VP in P-6m2, hexagonal
functional: GGA-PBEsol
volume per atom: 12.9 Å^3/atom
experimental value: VP (P63/mmc): volume = 13.62 Å³/atom (diffraction)

Sn3CSi in R3m
functional: HSE
volume per atom: 23.3 Å^3/atom

Ra2LaBiO6 in R-3
functional: SOGGA
volume per atom: 17.2 Å^3/atom

K4OBrI in I4mm, tetragonal
functional: GGA-PBEsol
volume per atom: 32.3 Å^3/atom

Ti2NbIr in P42/mmc, tetragonal
functional: SevenNet-l3i5 (machine-learned potential)
volume per atom: 16.4 Å^3/atom

CuNb2O6 in P-1, triclinic
functional: HSE
remark: not the ground state
volume per atom: 12.5 Å^3/atom
experimental value: CuNb2O6 (Pbcn): volume = 11.26 Å³/atom (diffraction)

CdZn3Se2Te2 in Cm, monoclinic
functional: GGA-PBEsol
volume per atom: 26.5 Å^3/atom

GeS2 in Pnnm
functional: PET-OMat-S (machine-learned potential)
volume per atom: 22.7 Å^3/atom
experimental value: GeS2 (I-42d): volume = 22.88 Å³/atom (diffraction)